compound	space group	system	functional	remark	theoretical minimum direct energy gap [eV]	measured
cubic SrF2	Fm-3m	-	DFT-PBE	-	6.903	-
YGaN<sub>2</sub>	P3m1, no. 156	ε<sub>biax</sub> = -2.25% in the (11-20) plane, all other strains zero	DFT (LDA)	-	1.363	-
rock-salt SrTe	-	at a pressure of 0.5 GPa	GW (G₀W₀@PBE)	-	3.536	SrTe (Fm-3m) at ambient pressure: smallest direct gap = 3.6 eV (optical spectroscopy)
CdPbSe2	P-4m2	-	DFT (r2SCAN)	-	1.439	-
ordered Mg<sub>0.5</sub>Zn<sub>0.5</sub>O	P-6m2, no. 187	-1% isotropic strain within the (0001) plane	GW (G₀W₀@PBE)	-	3.826	Mg0.5Zn0.5O (alloy, P63mc): band gap = 4.5 eV (film)
wurtzite ZnO	P6<sub>3</sub>mc, no. 186	-1.5% isotropic strain within the (0001) plane	DFT-PBE	-	0.802	unstrained ZnO (wurtzite, P63mc): band gap = 3.37 eV
ringwoodite (Mg<sub>2</sub>SiO<sub>4</sub>)	-	-	DFT (LDA)	-	4.988	Mg2SiO4 (forsterite, Pnma): band gap = 8.7 eV (300 K, normal-incidence specular reflectance)
ordered CdS<sub>0.5</sub>Se<sub>0.5</sub>	P-4m2, no. 115	-1.6% isotropic strain within the (001) plane	DFT-PBE	-	0.685	-
2H-Si	-	uniaxial strain ∥ [11-20]: +0.5%	DFT (r2SCAN)	-	1.318	unstrained Si (phase not stated): smallest direct gap = 3.4 eV (4.2 K, at Γ point)
chalcopyrite-type LiPN<sub>2</sub>	-	at a pressure of 15 GPa	DFT (r2SCAN)	-	5.034	-
Li<sub>2</sub>ZnGe	F-43m, no. 216	-	LDA (VWN)	doubtful: the gap is so narrow that the bands may be crossed or inverted	0.428	-
Hf<sub>2</sub>N<sub>2</sub>S	P-3m1, no. 164	-	HSE06@PBE	-	3.078	-